rhombohedral GeTe, external pressure of 6 GPa by SCAN → average volume per atom 24.0 Å³ per atom [experiment: GeTe (Fm-3m) at ambient pressure: volume = 26.81 Å³/atom (diffraction)]
HfSnSe4 [Imma] by r2SCAN → softest optical mode frequency at q = 0 (negative if unstable) 26.33 cm⁻¹
Zn2As2O7 [C2/m] by PBE → average distance from the As site to its 4 nearest neighbors 1.721 Å
WMoTe4 [P2_1/m], (001) in-plane biaxial strain of +1.6%, no out-of-plane cell relaxation by r2SCAN → mean density of states in a window of roughly ±0.4 eV centred on E_F 0.300 states/eV per atom